Nb5TaAs2P4 (Imm2), -1% (001) biaxial strain by DFT-r2SCAN => largest Nb–ligand distance in the first coordination shell 2.615 Å, ε⊥ (normal to the (001) plane) 0.906 %
Al2GeTe (I-42d) by optPBE-vdW (remark: doubtful) => electron effective mass m* 0.14 m_0
InTlFr2I6 (Fm-3m), constrained to the Fr2TlInBr6 lattice by DFT-r2SCAN => calculated band gap 0.41 eV
SiSn (P63mc), +2% biaxial strain in the (0001) plane, other dimensions held by PET-OMAD-S (machine-learned potential) (remark: without LO-TO splitting) => maximum zone-center phonon frequency (no LO-TO splitting) 328 cm⁻¹
GaInFeMn (Pmmm), -1% (010) biaxial strain by DFT-HSE06 => volume per atom 16.5 Å3/atom
CoMn2Si (F-43m), constrained to the Mn2RuSi lattice by DFT-HSE06 (remark: without LO-TO splitting) => maximum zone-center phonon frequency (no LO-TO splitting) 277 cm⁻¹
Nb10CoRh (C2/m), +3% biaxial strain in the (100) plane by DFT-r2SCAN (remark: without LO-TO splitting) => maximum zone-center phonon frequency (no LO-TO splitting) 243 cm⁻¹
La2O2Te (lanthanum oxytelluride) (I4/mmm), uniaxially strained by +2.25% along [110] by DFT-PBEsol => volume per atom 21.8 Å3/atom; vs measured: unstrained La2O2Te (I4/mmm): volume = 22.26 Å³/atom (diffraction)
BaCuSn (P-6m2) by DFT-r2SCAN => volume per atom 30.1 Å3/atom
Ga2Al4SbAs5 (R3) by DFT-r2SCAN => electron effective mass m* 0.11 m_0
PbSnGe4S2Te4 (Cm), +3% equibiaxial strain in (001), other strain components zero by PET-OMAD-S (machine-learned potential) => strain energy Es 11.62 meV per atom, average in-plane normal stress (+ tensile, − compressive) 2.215 GPa
AlGaBaSe4 (P4/nbm), +0.75% (001) biaxial strain by DFT-HSE06 => ε⊥ (normal to the (001) plane) -0.261 %
ordered Ba0.5Sr1.5MgP2 (Cm) by ωB97X => calculated band gap 6.37 eV
Mo2S3Se (Pm) by rVV10 => ΔEf -0.74 eV atom⁻¹
Sc4N3 (I4/mmm) by DFT-HSE06 => volume per atom 13.0 Å3/atom
MnSn2Te4 (C2/m) by DFT-r2SCAN => a-axis length 15.37 Å, b-axis length 4.165 Å, unit-cell parameter c 7.441 Å, calculated density 6.171 g/cm^3, mean nearest-neighbor separation 2.888 Å, β angle of the conventional unit cell 114.9 deg
MoNaCsCl6 (P312), +1.2% (0001) biaxial strain by DFT-r2SCAN => magnetic moment 0.22 μB per atom
zinc blende cadmium(II) selenide, uniaxially strained by -1.5% along [110] by N12 (remark: without LO-TO splitting) => maximum zone-center phonon frequency (no LO-TO splitting) 164 cm⁻¹; vs measured: unstrained CdSe (zincblende, F-43m): zone-centre TO phonon = 169 cm⁻¹ (300 K)
ordered ZrS1.5Te0.5 (P3m1), +0.5% (0001) biaxial strain by TM => density of electronic states g(E) within roughly 0.2 eV on either side of the Fermi level 0.242 states/eV per atom
Al2CuAsS2 (I-4m2) by DFT-r2SCAN => softest optical mode frequency at q = 0 (negative if unstable) 80.56 cm⁻¹
ordered PbSnS1.5Te0.5 (Pmmm) by MACE-MPA-0 (machine-learned potential) => maximum zone-centre vibrational frequency of the computational cell 210.4 cm⁻¹
CdAgLaP2 (P3m1) by DFT-r2SCAN => calculated smallest direct gap 1.245 eV
MgNa2KH5 (Immm) by AFQMC => cohesive energy Ec 2.132 eV atom⁻¹
Na2K2SiO4 (C2/m) by TASK => electron effective mass m* 0.66 m_0